InSb, under uniaxial strain of +2% in the [110] direction by LAK => average volume per atom 38.0 A^3/atom; vs observed: unstrained InSb (F-43m): volume 34.12 Å³/atom (diffraction)
Ti$_{2}$PtN [R-3m, rhombohedral] by hybrid DFT (HSE06) => density of states N(E) averaged over approximately E$_{F}$ ± 0.2 eV 0.406 states/eV per atom, ⟨v$_{F}$⟩ 4.797 10⁵ m/s
InN [P-6m2, hexagonal] by vdW-DF2 => calculated bandgap 0.00 eV; vs observed: InN (P63mc): band gap 0.69 eV
Ta$_{2}$NbSi$_{6}$ [C222, orthorhombic] by hybrid DFT (HSE06) => calculated bandgap 0.00 eV
Zr$_{2}$VMo [Fm-3m, cubic] by hybrid DFT (HSE06) (remark: not the ground state) => density of states N(E) averaged over approximately E$_{F}$ ± 0.2 eV 0.703 states/eV per atom, spin polarization ratio near the Fermi energy -17.74 %, largest local spin magnetic moment μ$_{spin}$ 2.852 μ_B
Sc$_{2}$PdCu$_{2}$ [I4/mmm, tetragonal] by DFT (PBEsol) => lowest ω$_{opt}$(Γ) (< 0 if imaginary) 114.7 cm-1
AgSnI3 [P1] by WC (remark: doubtful) => formation energy from the elements -0.61 eV/atom
In$_{5}$N$_{2}$PAs$_{2}$ [R3m, rhombohedral], (0001) plane strained biaxially by +0.8% by DFT (PBEsol) => lowest ω$_{opt}$(Γ) (< 0 if imaginary) 31.44 cm-1
Ta$_{2}$NbAsP$_{2}$ [Amm2, orthorhombic] by hybrid DFT (HSE06) (remark: doubtful: it includes the strain energy of another functional's geometry) => formation energy from the elements -1.01 eV/atom
CrCl3 [R-3c] by DFT (r2SCAN) (remark: without LO-TO splitting) => highest-frequency Γ mode without LO–TO splitting 334 cm-1
Zn$_{5}$S$_{2}$Se$_{2}$Te [R3m, rhombohedral], (10-10) plane strained biaxially by -1.5% by SG4 => average volume per atom 21.7 A^3/atom
HfZr$_{2}$Se$_{3}$Te$_{3}$ [P31m, trigonal] by DFT (r2SCAN) (remark: doubtful: it includes the strain energy of another functional's geometry) => formation energy from the elements -1.30 eV/atom
Ni$_{2}$SnPbO$_{6}$ [R3, rhombohedral] by DFT (PBEsol) => average volume per atom 11.4 A^3/atom
Ca3HgF8 [Pm-3m] by DFT (PBEsol) => polycrystalline longitudinal sound velocity 5.301 km s⁻¹, S-wave velocity of the polycrystalline material 2.658 km s⁻¹, Debye temperature Θ$_{D}$ from the average sound velocity 372.4 K
YSi2Ge2 [P-3m1] by DFT (PBEsol) => average volume per atom 19.6 A^3/atom
Lu$_{10}$CuAu [I4/mmm, tetragonal], under uniaxial strain of +1.2% in the [001] direction by DFT (r2SCAN) => average volume per atom 26.7 A^3/atom
AlGa$_{2}$AsO$_{7}$ [Cm, monoclinic], using the AlGa$_{2}$PO$_{7}$ cell parameters by DFT (PBEsol) (remark: without LO-TO splitting) => highest-frequency Γ mode without LO–TO splitting 1003 cm-1
Sr2Mn2OTe2F2 [I4/mmm], -1% uniaxial strain along [110] by DFT (r2SCAN) => largest local spin magnetic moment μ$_{spin}$ 4.134 μ_B, E$_{strained}$ − E$_{unstrained}$ 0.626 meV/atom, uniaxial stress (tension positive) -0.991 GPa
Ge$_{2}$Nb$_{2}$O$_{7}$ [C2/m, monoclinic] by optPBE-vdW => lowest ω$_{opt}$(Γ) (< 0 if imaginary) -114.3 cm-1
chalcopyrite CdGeAs$_{2}$, under uniaxial strain of +1.5% in the [110] direction by SCAN => E$_{strained}$ − E$_{unstrained}$ 1.315 meV/atom, uniaxial stress (tension positive) 1.169 GPa
Sc$_{2}$PBi [P6$_{3}$/mmc, hexagonal], 1 GPa by DFT (r2SCAN) => volume strain ε$_{V}$ -1.228 %
LaMnSbO$_{6}$ [P312, trigonal], -3% biaxial strain in (10-10), no Poisson relaxation by DFT (r2SCAN) => largest local spin magnetic moment μ$_{spin}$ 2.596 μ_B, E$_{strained}$ − E$_{unstrained}$ 26.13 meV/atom, half-trace of the in-plane stress tensor (compression negative) -11.22 GPa
Ga2AlBSb4 [R3m] by DFT (PBEsol) => Debye temperature Θ$_{D}$ from the average sound velocity 282.1 K
TiSn$_{3}$Se$_{8}$ [P2/m, monoclinic], under uniaxial strain of +2.4% in the [100] direction by rev-vdW-DF2 => density of states N(E) averaged over approximately E$_{F}$ ± 0.4 eV 0.342 states/eV per atom, E$_{strained}$ − E$_{unstrained}$ 3.647 meV/atom, uniaxial stress (tension positive) 1.887 GPa